V8O (I4/mmm) / r2SCAN / volume 12.5 Å³ per atom
V2AlN (P63/mmc) / PBEsol / volume 11.4 Å³ per atom
CoSmSrO4 (I4mm) / r²SCAN+U / volume 12.2 Å³ per atom
brannerite-type V2CoO6 / r²SCAN+U / volume 11.2 Å³ per atom [experiment: V2CoO6 (C2): volume 11.12 Å³/atom (diffraction)]
Be2Nb (P63/mmc) / r²SCAN+rVV10 / volume 11.5 Å³ per atom
orthorhombic SnZnN2 (Pna21) / r2SCAN / volume 13.5 Å³ per atom
InVNbC (P-3m1) / r2SCAN / volume 14.7 Å³ per atom
IrNiMg (P4322) / r2SCAN / volume 14.4 Å³ per atom
alpha-Bi2O5Se / HSE06 / volume 16.5 Å³ per atom [experiment: volume 15.91 Å³/atom (293 K, diffraction)]
Sc6CoSb2 (P-62m) / r2SCAN / volume 21.9 Å³ per atom
ZnCu6Ge (P-6m2) / r2SCAN / volume 12.1 Å³ per atom
ScNbO8Se2 (P21/c) / HSE06 / volume 15.7 Å³ per atom
Al2TeS2 (I41md) / r²SCAN+rVV10 / volume 25.2 Å³ per atom
USi3 (Pm-3m) / r2SCAN / volume 16.3 Å³ per atom [experiment: volume 16.36 Å³/atom (diffraction)]
GaZn2Zr (P4/mmm) / r2SCAN / volume 16.4 Å³ per atom
AlGa3Se4 (P63mc) / r²SCAN+rVV10 / volume 24.6 Å³ per atom
Ir2HfMg (Fm-3m) / r2SCAN / volume 16.0 Å³ per atom
PbNaF3 (Pna21) / r2SCAN / volume 15.3 Å³ per atom
SnPdF6 (R-3) / r2SCAN / volume 14.1 Å³ per atom
PdCaLi (Pnma) / r2SCAN / volume 20.9 Å³ per atom
CdCu2O4 (I41/a) / r²SCANh / volume 10.6 Å³ per atom
Mn3Li2P9O28 (P-1) / r²SCAN+U / volume 11.3 Å³ per atom
InAsO3 (Pnma) / r2SCAN / volume 12.5 Å³ per atom
NiThSi2 (Cmcm) / r2SCAN / volume 17.3 Å³ per atom
1T-ZrS2 / r2SCAN / volume 24.0 Å³ per atom
MgSiAsP (Cc) / r²SCAN+rVV10 / volume 21.9 Å³ per atom
wadeite-type ZrRb2Si3O9 / r2SCAN / volume 14.8 Å³ per atom
BiRhCa (Pnma) / PBEsol / volume 22.5 Å³ per atom
Ni5Al2Ge (I4/mmm) / r2SCAN / volume 11.4 Å³ per atom
BiGdSr (P4/nmm) / r²SCAN+rVV10 / volume 34.4 Å³ per atom
ZrCa2O4 (Pbam) / r²SCAN+rVV10 / volume 13.1 Å³ per atom
Ag2Ba4O7 (P21/c) / r²SCAN+U / volume 17.2 Å³ per atom